Calculated properties

Compound; Symmetry; Case; Theory; Remark; Result; experiment
IrNi3Cu2Al4; P3m1; -; GGA-PBEsol; -; density of states within about 0.2 eV of the Fermi level 0.513 states/eV per atom; -
FeNi; Cm, no. 8; biaxially strained by +2% in the (001) plane; PET-OMat-S (machine-learned potential); -; volume 11.4 Å³ per atom; unstrained FeNi (P4/mmm): volume 11.49 Å³/atom (diffraction)
SrV2P4O14; P-1; -; PBEsol+U; -; largest spin moment on one atom 1.511 μB; -
PbSrF4; R-3m, no. 166; biaxially strained by -1% in the (0001) plane; HSE06@PBE; -; theoretical band gap 5.91 eV; -
Ge2SSe; Pmc2_1, no. 26; (001) in-plane biaxial strain of +3%, no out-of-plane cell relaxation; r²SCAN; -; theoretical smallest direct gap 1.493 eV; unstrained Ge2SSe (alloy, Pnma): smallest direct gap 1.38 eV (polarised absorption and photoreflectance)
SnGe4Te5; R3m; -; PW91; -; theoretical smallest direct gap 0.499 eV; -
AlScInN3; P3m1, no. 156; lattice parameters set to InGaAlN3 values; PBE0; -; theoretical band gap 3.29 eV; -
wurtzite AlN; -; pressure: 12 GPa; GGA-PBE; -; "lowest optical phonon at the zone centre (negative if imaginary) 235.2 cm⁻¹; mean electronic relative permittivity 4.458; long-wavelength refractive index (mean over directions) 2.111; birefringence (extraordinary less ordinary index) 0.052"; "AlN (P63mc) at ambient pressure: electronic permittivity 4.6; AlN (wurtzite, P63mc) at ambient pressure: refractive index 2.2 (300 K)"
AlBP2; R3m, no. 160; -; LDA; -; volume 15.5 Å³ per atom; -
BaCd2P2; P-3m1; -; PBE0; -; theoretical band gap 1.91 eV; band gap 1.46 eV (powder, photoluminescence)
CdI2-type SnSe2; -; -; GW (G0W0@PBE); -; theoretical smallest direct gap 1.392 eV; smallest direct gap 1.62 eV (CdI2 type (C6), direct transition, optical absorption)
SnRbCsBr6; F-43m, no. 216; -; GGA-PBE; -; mean electron effective mass 0.42 electron masses; -
NbTaC2; P3m1, no. 156; lattice parameters set to TaNbN2 values; r2SCAN+SOC; -; theoretical band gap 0.00 eV; -
Ga3B5N6P2; P3m1, no. 156; -; r2SCAN+rVV10; -; "density 3.179 g/cm³; mean distance to the nearest neighbour 1.730 Å; lattice constant a 2.996 Å; lattice constant c 27.50 Å; mean distance from the Ga site to its 3 nearest neighbours 1.730 Å"; -
TaPb2ScO6; Pmm2, no. 25; under uniaxial strain of +1% in the [001] direction; GGA-PBE; -; theoretical band gap 2.53 eV; -
Na4BrCl3; Pm-3m, no. 221; biaxially strained by +1.5% in the (001) plane; GGA-PBE; -; "energy relative to the unstrained cell 1.113 meV/atom; mean in-plane stress, positive in tension 0.689 GPa"; -
Ni5PtCo2; Cmmm, no. 65; -; GGA-PBEsol; -; volume 11.1 Å³ per atom; -
BC8 Si; -; (001) in-plane biaxial strain of +2%, no out-of-plane cell relaxation; PET-OMAD-S (machine-learned potential); -; lowest optical phonon at the zone centre (negative if imaginary) 120.7 cm⁻¹; -
Ru2CoNiSi8; R3m; -; PET-OMat-S (machine-learned potential); -; lowest optical phonon at the zone centre (negative if imaginary) 64.19 cm⁻¹; -
Hf2SrBaO6; P4/mmm, no. 123; under uniaxial strain of +1.6% in the [100] direction; AM05; -; volume 14.2 Å³ per atom; -
Zr2PbSrO6; I-42m, no. 121; -; GGA-PBE; doubtful: it includes the strain energy of another functional's geometry; formation energy -2.90 eV per atom; -
FeO; Fm-3m; -; GGA-PBEsol; -; net magnetic moment 2.00 μB per atom; -
MgSnS2; P4/nmm; at 2 GPa; HSE06@PBE; -; theoretical band gap 0.97 eV; -
ZrWTi2N4; P-3m1; -; GGA-PBEsol; -; "density 8.613 g/cm³; mean distance to the nearest neighbour 2.153 Å; lattice constant a 2.930 Å; lattice constant c 11.07 Å; mean distance from the Ti site to its 6 nearest neighbours 2.134 Å"; -